Computed values

As₂BeCe₂Te (space group P6̄m2, hexagonal); r2SCAN; magnetic moment per atom: 0.33 μB/atom
Co₆FeMn (space group P4/mmm, tetragonal); MEAM (force field); GH: 77.48 GPa; Hill-averaged Young's modulus: 205.9 GPa; C11: 267.4 GPa; C12: 170.3 GPa; C13: 164.8 GPa; C33: 266.6 GPa
Au₂InZr₂ (space group P4/mbm, tetragonal); PET-OMat-S (machine-learned potential); ΔEf: -0.51 eV per atom
CdNiFe4O8 (space group R3m), on the lattice of MgNiFe4O8; r2SCAN; magnetic moment per atom: 1.57 μB/atom
InGaP2 (space group P3m1), P3m1 order with 50% unlike pairs; GFN1-xTB (tight binding); total energy with respect to the P3m1 configuration with 25% unlike-atom pairs: -26.73 meV per atom
As₄Mo₃Nb (space group Pm, monoclinic); PET-MAD-S 1.6 (machine-learned potential); GH: 75.13 GPa; Hill-averaged Young's modulus: 192.4 GPa
CdMgS₄Zn₂ (space group P3m1, trigonal), +1.5% (0001) biaxial strain; mBJ; hole conductivity effective mass (directional harmonic mean): 0.795 m_0
O₂SbTl (space group P4mm, tetragonal); PBEsol+D3(BJ); calculated VBM–CBM gap: 0.64 eV
AlN₂Sc (space group C2/m, monoclinic), -1.6% (010) biaxial strain; PBE; hole conductivity effective mass (directional harmonic mean): 0.421 m_0; energy relative to the unstrained structure: 8.757 meV per atom; average in-plane stress (tensile positive): -8.519 GPa
C₃Ge₂Sn (space group Imm2, orthorhombic); PBEsol (remark: without LO-TO splitting); highest optical phonon frequency at Γ: 732 1/cm
GaInN₂ (space group P3m1, trigonal), -1% (0001) biaxial strain; PBEsol; calculated VBM–CBM gap: 0.30 eV; vs experiment: In0.5Ga0.5N (alloy, wurtzite, P63mc): band gap 1.75 eV (film, 295 K, optical absorption)
AlCo₂Ga (space group P4/mmm, tetragonal), uniaxial strain ∥ [110]: +1%; PBEsol; mean strain normal to the load axis: -0.257 %
delta2-MoN, uniaxial strain ∥ [0001]: +2.25%; PBEsol; cell volume per atom: 9.9 A^3/atom; vs experiment: unstrained MoN (P63mc): volume 10.01 Å³/atom (diffraction)
GeSiTa₆ (space group Pm3̄, cubic), +1% biaxial (110) strain at constant perpendicular cell length; PBEsol; electronic DOS in a window of about ±0.2 eV centered on the Fermi energy: 1.051 states/eV per atom; energy relative to the unstrained structure: 4.208 meV per atom; average in-plane stress (tensile positive): 4.426 GPa
1T-Te₂Ti (space group P3̄m1, trigonal); PBE (remark: doubtful); length of lattice vector c: 6.782 angstrom; vs experiment: a = 3.77, c = 6.51 Å (CdI2 type (C6))
SiSn (space group Cm, monoclinic); LDA (remark: doubtful: it includes the strain energy of another functional's geometry); ΔEf: 0.15 eV per atom
O₄ScTa (space group P4̄m2, tetragonal); PBE (remark: doubtful: it includes the strain energy of another functional's geometry); ΔEf: -3.20 eV per atom
FeNi₉Pt₂ (space group P4/mmm, tetragonal), +2% (110) biaxial strain; LDA (VWN); magnetic moment per atom: 0.75 μB/atom
B2 RuV (space group Pm3̄m, cubic); PBEsol; electronic DOS in a window of about ±0.2 eV centered on the Fermi energy: 1.549 states/eV per atom; average vF: 3.111 10⁵ m/s; isotropically averaged Drude plasma energy: 6.010 eV; ⟨ρλ⟩ (orientational average): 5.051 10⁻¹⁶ Ω m²
zinc-blende NNb; PBEsol; ΔEf: -0.87 eV per atom; vs experiment: NNb (phase not stated): formation enthalpy -236.4 kJ/mol (298.15 K)
CeGa₂ (space group P6/mmm, hexagonal); rSCAN (remark: doubtful: it includes the strain energy of another functional's geometry); ΔEf: -0.67 eV per atom; vs experiment: formation enthalpy -213.3 kJ/mol (high-temperature direct synthesis calorimetry)
AsBiPd₂ (space group P6̄m2, hexagonal); PET-OMAD-S (machine-learned potential) (remark: without LO-TO splitting); highest optical phonon frequency at Γ: 191 1/cm
Cs₂Pt₃S₂Se₂ (space group Fmm2, orthorhombic), -2% (001) biaxial strain; PBEsol; a-axis lattice constant: 6.379 angstrom; b-axis length: 10.88 angstrom; length of lattice vector c: 14.05 angstrom; density: 7.314 g/cm³; average distance from each atom to its closest neighbor: 2.654 angstrom; smallest first-neighbour distance of platinum: 2.326 angstrom
FePt₃ (space group P4/mmm, tetragonal), uniaxial strain ∥ [001]: -1.6%; SevenNet-0 (machine-learned potential); energy relative to the unstrained structure: 1.096 meV per atom; uniaxial stress (tension positive): -1.459 GPa
Ag₂CuIn (space group P3m1, trigonal); PET-MAD-S 1.6 (machine-learned potential); min. optical phonon freq. at Γ (imag. as negative): 34.60 1/cm
C₃MoTa₂ (space group C2/m, monoclinic), uniaxial strain ∥ [001]: +1.5%; r2SCAN; distance from Ta to its farthest first-shell neighbor: 2.262 angstrom; mean strain normal to the load axis: -0.378 %
Mo₂N₃W (space group P6₃/mmc, hexagonal); PET-MAD-S 1.6 (machine-learned potential); cell volume per atom: 10.0 A^3/atom
TiWZn₆ (space group P4/mmm, tetragonal), +2% (001) biaxial strain; LDA; cell volume per atom: 13.8 A^3/atom
NaMnO2 (space group P-1), -1.2% biaxial strain in the (001) plane; PBEsol; a-axis lattice constant: 2.796 angstrom; b-axis length: 3.144 angstrom; length of lattice vector c: 5.559 angstrom; density: 4.325 g/cm³; average distance from each atom to its closest neighbor: 2.008 angstrom; smallest first-neighbour distance of sodium: 2.336 angstrom; vs experiment: unstrained NaMnO2 (β, Pmmn): density 4.2 g/cm³
AlBN₂ (space group Pmc2₁, orthorhombic), uniaxial strain ∥ [100]: +2%; HSE06@PBE; calculated minimum vertical band gap: 5.904 eV
GaAgTe2 (space group P-421m); LAK; electronic DOS in a window of about ±0.2 eV centered on the Fermi energy: 0.235 states/eV per atom
Hg₄Mg₂S₃Te₃ (space group P3m1, trigonal); PET-MAD-S 1.6 (machine-learned potential); min. optical phonon freq. at Γ (imag. as negative): 14.91 1/cm